DFT results

formula	space group	method	volume [Å³ per atom]	measured
ordered Zr0.5Ti0.5O2	Pc	DFT-r2SCAN	11	-
Cs2Li5P2	P-3m1	DFT-r2SCAN	26	-
PrMgNi4	F-43m	DFT-r2SCAN	15	-
Li2ZnMo2N4	R-3m	DFT-PBEsol	9	-
Pd5Cd4Si	P4/mmm	DFT-PBEsol	16	-
LiN	Pmmm	DFT-r2SCAN	9	-
Ta2NbSe2	I4/mmm	vdW-DF3-opt2	19	-
HfTi2N3	P-3m1	DFT-r2SCAN	10	-
Mo2S3	P21/m	r²SCAN+rVV10	16	volume = 16.48 Å³/atom (diffraction)
ordered Hf0.5Ti0.5O2	C2/c	DFT-r2SCAN	10	-
LuHg3	P63/mmc	r²SCAN+rVV10	22	-
Sc2NCl2	R-3m	r²SCAN+rVV10	17	-
TaH	P63mc	DFT-r2SCAN	11	-
PrPtSb	F-43m	DFT-r2SCAN	26	-
ordered Li2Ba0.5Ca0.5Pt2	P4/mmm	DFT-r2SCAN	19	-
LiNbCl6	R-3	r²SCAN+D4	23	-